RPA gives zincblende ZnS (on the r2SCAN structure) a ΔE_f of -1.03 eV per atom. In the lab, it shows a formation enthalpy of -205.98 kJ/mol (sphalerite, 298.15 K).
vdW-DF2 gives CdCl₂ (space group R3̄m) a ΔE_f of -1.29 eV per atom. Experiment gives it a formation enthalpy of -391.5 kJ/mol, or -1.353 eV/atom (C19, 298.15 K).
r2SCAN+D3 gives MoF5 (space group C2/m) (remark: D3 may have made this false) a ΔE_f of -2.68 eV per atom. Measurements on it find a formation enthalpy of -1387 kJ/mol, or -2.396 eV/atom (alkaline hydrolysis calorimetry).
DFT-PBEsol predicts that chalcopyrite MnGeP₂ has a ΔE_f of -0.02 eV per atom.